{"formula": "CoTc3 (201) surface", "sg": "Pmmn", "xc": "r2SCAN meta-GGA", "E_vac − E_F [eV]": 4.59}
{"formula": "Nd8O9Se3 (201) surface", "sg": "P2_1/m", "xc": "r2SCAN meta-GGA", "surface energy σ [J/m²]": 0.77}
{"formula": "F30LiNaTa4Zn4", "sg": "P2/c", "xc": "r2SCAN meta-GGA", "mean atomic volume [Å3/atom]": 14.0}
{"formula": "YSi3", "sg": "I4/mmm", "xc": "r2SCAN meta-GGA", "bulk modulus [GPa]": 93}
{"formula": "cubic spinel Ga2O4Zn", "xc": "r2SCAN meta-GGA", "calculated density [g/cm^3]": 6.18, "E_hull (compound itself excluded from the hull) [meV atom⁻¹]": -54, "crystal binding energy relative to isolated atoms [eV atom⁻¹]": 4.66, "expt.": "density = 6.15 g/cm³"}
{"formula": "SnTe4Y5 (001) surface", "sg": "I4/m", "xc": "r2SCAN meta-GGA", "remark": "on (001), N next to Y, H to Sn and Y", "DFT-r2SCAN reaction barrier for NH3 dissociation from the adsorbed molecular precursor [eV]": 1.31, "activation barrier E_a for dissociative adsorption of NH3(g) calculated with the r2SCAN functional [eV]": 0.26, "NH3 dissociation TS energy (r2SCAN) [eV]": 0.26}
{"formula": "NaSr2Zr4Zn12", "sg": "R3m", "xc": "r2SCAN+rVV10", "weighted surface energy of the Wulff shape [J/m²]": 0.62, "surface area fraction of the dominant form on the equilibrium crystal shape [%]": 73, "ECS flatness": 4.77, "particle elongation (Gibbs–Wulff construction)": 1, "equilibrium morphology sphericity": 0.62, "nanoparticle formation energy (size 5 nm) [eV atom⁻¹]": -0.143}
{"formula": "O6Pt3Sr (021) surface", "sg": "Cmmm", "xc": "r2SCAN meta-GGA", "E_vac − E_F [eV]": 4.79}
{"formula": "AsNb6Se2 (100) surface", "sg": "Pnnm", "xc": "r2SCAN meta-GGA", "ΔE_ads of undissociated CO at the r²SCAN level [eV]": -2.72}
{"formula": "Sc4CoSb4", "sg": "P-43m", "xc": "r2SCAN meta-GGA", "ΔH_f [eV atom⁻¹]": -0.93}
{"formula": "CaGaSe8Y3Zn", "sg": "Pmn2_1", "xc": "the study of doping limits (r2SCAN+rVV10, against HSE06's band edges)", "E_pin(p-type) − E_VBM [eV]": 1.14, "n-type doping limit below the CBM [eV]": 0.95, "lower of the n-type and p-type doping limits [eV]": 0.95}
{"formula": "Cu2NiGe", "sg": "P-3m1", "case": "(0001) surface", "xc": "r2SCAN meta-GGA", "E_vac − E_F [eV]": 4.81}
{"formula": "As2CaPbZn", "sg": "P-3m1", "xc": "rev-vdW-DF2", "exfoliation energy (E_exf) [meV/Å²]": 22.4, "isolated-layer ionization energy IE (work function if metallic) [eV]": 3.77, "isolated-layer net areal moment density m/A [μB per nm²]": 0, "calculated smallest direct bandgap minus fundamental bandgap of an isolated layer [eV]": 0.00, "calculated band gap shift of the free-standing single layer relative to the bulk [eV]": 0.68}
{"formula": "GaReW2", "sg": "P4/nmm", "xc": "r2SCAN meta-GGA", "ΔH_f [eV atom⁻¹]": -0.06}
{"formula": "AgBiOTe", "sg": "P4/nmm", "xc": "HSE06 hybrid DFT", "calculated min. direct gap [eV]": 0.96, "calculated band gap including spin-orbit coupling [eV]": 0.37, "calculated density [g/cm^3]": 9.07}
{"formula": "O2V (22-1) surface", "sg": "P2_1/c", "xc": "r2SCAN+rVV10", "surface energy σ [J/m²]": 0.89}
{"formula": "CaAgP", "sg": "P63/mmc", "case": "(10-11) surface", "xc": "RPBE", "remark": "relaxed again to a volume 9% larger than its try's", "energy of nitrogen adsorption with the revised Perdew–Burke–Ernzerhof (RPBE) functional [eV]": 0.93}
{"formula": "Cr20KS32", "sg": "Cm", "xc": "r2SCAN meta-GGA", "particle elongation (Gibbs–Wulff construction)": 1.51, "ECS flatness": 5.91, "surface area fraction of the dominant form on the equilibrium crystal shape [%]": 77, "nanoparticle formation energy (size 5 nm) [eV atom⁻¹]": -0.933}
{"formula": "BPd5", "sg": "P2_1/c", "xc": "r2SCAN meta-GGA", "magnetization M [Bohr magnetons per atom]": 0.00}
{"formula": "Ca2S4Si", "sg": "Pnma", "xc": "PBEsol ΔSCF, scaled to measurement", "predicted lowest Ce³⁺ 4f → 5d excitation energy [eV]": 2.79}
{"formula": "AlPt2", "sg": "I4/mmm", "xc": "r2SCAN meta-GGA", "calculated density [g/cm^3]": 15.83, "crystal binding energy relative to isolated atoms [eV atom⁻¹]": 5.85, "DOS(E_F) [per eV per atom]": 0.328}
{"formula": "GaTi21O11", "sg": "R3m", "xc": "r2SCAN meta-GGA", "ΔH_f [eV atom⁻¹]": -1.96}
{"formula": "Ge3Si", "sg": "P3m1", "xc": "r2SCAN meta-GGA", "mean atomic volume [Å3/atom]": 22.1}
{"formula": "Sb2TeSe3", "sg": "P21/m", "xc": "r2SCAN+rVV10", "ΔH_f [eV atom⁻¹]": -0.19}